DFT results

Calculations on Bi4TeSe5 (P2/m) with r2SCAN+rVV10 yield a formation enthalpy of -0.4 eV/atom.
With r2SCAN, we obtain for HgBeF4 (I41/amd, #141) a calculated density of 6.29 g cm⁻³, a decomposition energy ΔEd (compound minus competing phases) of 18 meV per atom and a cohesion energy of 3.84 eV/atom.
With HSE06, we obtain for orthorhombic GdScO3 a calculated bandgap of 6.2 eV.
Calculations on RbNb5O13 (Pbcm, #57) with r2SCAN yield a bulk modulus K of 103 GPa.
With r2SCAN, we obtain for CsTi2As2O (Pmmn, #59) a formation enthalpy of -1.4 eV/atom.
With r2SCAN, we obtain for Lu3Y3Ni2 (Amm2) (remark: the magnetic order is undecided) a largest local moment of 0.15 Bohr magnetons, a net magnetization of 0.12 T, an absolute spin polarisation at the Fermi level of 7 % and an energetic preference for ferromagnetism over the lowest-lying alternative ordering of 1.4 meV per magnetic atom.
Calculations on Sr3Lu2Si3O12 (Ia-3d, #230) with a hybrid's calculation of manganese's light (HSE06 ΔSCF on r2SCAN+U's structure, scaled to measurement) yield a Mn²⁺ emission energy of 1.77 eV.
With r2SCAN, we obtain for CaIn2O4 (P4122, #91) a bulk modulus K of 144 GPa.
Calculations on Ag2W2O7 (P-1, #2) with HSE06 yield a calculated smallest direct band-gap energy Eg,dir of 2.94 eV.
With r2SCAN, we obtain for CoSnTe (Pbca) a net spin moment of 0.0 μB/atom.
Calculations on CaAu(BF4)F6 (P3) with r2SCAN+rVV10 yield a calculated density of 3.69 g cm⁻³, a decomposition energy ΔEd (compound minus competing phases) of 40 meV per atom and a cohesion energy of 4.04 eV/atom.
Calculations on BaMg2N2 (P-3m1, #164) with a fit to the RPA's screening (on r2SCAN's bands) yield a screening wavenumber of 1.29 Å⁻¹.
With HSE06, we obtain for CuAu-I InAlAs2 a calculated bandgap of 1.5 eV.
With r2SCAN, we obtain for CoHfN2 (P3m1, #156) a largest local moment of 2.10 Bohr magnetons, a net magnetization of 0.00 T, an absolute spin polarisation at the Fermi level of 0.00 % and an energetic preference for ferromagnetism over the lowest-lying alternative ordering of -37 meV per magnetic atom.
Calculations on Pd3Te2 (R32, #155) with r2SCAN yield a net spin moment of 0.0 μB/atom.
With r2SCAN, we obtain for Ni4Al3Ge (Im-3m, #229) a calculated density of 6.84 g cm⁻³, a decomposition energy ΔEd (compound minus competing phases) of 52 meV per atom, a cohesion energy of 4.67 eV/atom and a D(EF) of 0.34 per eV per atom.
With r2SCAN, we obtain for RaBe2As2 (Pnma, #62) a net spin moment of 0.0 μB/atom.
With r2SCAN, we obtain for B2SeS (11-20) (R3m, #160) an E_surf of 0.9 J/m².
With HSE06, we obtain for anatase-type SnO2 (I41/amd) a calculated smallest direct band-gap energy Eg,dir of 3.95 eV, a calculated density of 6.17 g cm⁻³ and a decomposition energy ΔEd (compound minus competing phases) of 67 meV per atom. In the lab, SnO2 (P42/mnm) shows a band gap of 3.6 eV (300 K, optical). In the lab, SnO2 (cassiterite, P42/mnm) shows a density of 6.8 g/cm³ (natural mineral, specific gravity).
With r2SCAN, we obtain for Ca3HgZn2Al10Te20 (P1, #1) a mean atomic volume of 32 Å3/atom.
Calculations on substitutional Br on the S site (BrS) in ScSbS3 (P21/m, #11) with the study of a defect in HSE06 (with r2SCAN+rVV10's lattice and size correction) yield an EA − E_VBM of the defect (HSE06) of 0.83 eV, a deepest defect energy level above the VBM or below the CBM, whichever is closer (DFT-HSE06) of 0.46 eV and a Br donor level below the conduction band minimum (HSE06) of 0.46 eV.
With r2SCAN, we obtain for Mo2B9P13 (R3m, #160) a net spin moment of 0.0 μB/atom.
Calculations on Sr5As2O8 (Pmn21, #31) with HSE06 yield a mean atomic volume of 18 Å3/atom.
Calculations on Rb3Sr5Ru4MoRe3O32 (P-4, #81) with r2SCAN yield a net spin moment of 0.0 μB/atom.
Calculations on SrO (R-3m, #166) with r2SCAN yield a self-trapping energy of the hole polaron of 0.40 eV and a STH level depth of 1.32 eV.
With r2SCAN, we obtain for Na2Ti2SbO3(PO4)3 (P-1) an EST (electron) of 0.70 eV and a separation between the self-trapped electron level and the bottom of the conduction band of 2.01 eV.
Calculations on (NH4)2Mo7S14·2NH3 (Pm, #6) with r2SCAN+rVV10 yield a mean atomic volume of 14 Å3/atom.
With HSE06, we obtain for KTl3V2O7 (P3) a calculated smallest direct band-gap energy Eg,dir of 3.25 eV and a calculated Eg^SOC of 3.00 eV.
Calculations on SrCa3Ni13 (R3m, #160) with r2SCAN yield a shear elastic modulus of 37 GPa and a Young's modulus of 97 GPa.
With HSE06 (on a learned potential's structures, which DFT didn't relax again where its forces were small, with any size correction from that potential's own relaxations, and in HSE06's lattice), we obtain for LuTi2O5F (Pnma, #62) (ion: Cu, by: interstitial, directions: 1) a HSE06-calculated migration energy Em of Cu_i along the easiest route of 2.04 eV.
Calculations on HfNiCu2 (Pmmn, #59) with r2SCAN yield a bulk modulus K of 165 GPa.
With r2SCAN, we obtain for Cd4Ta2O9 (Cc) a bulk modulus K of 150 GPa.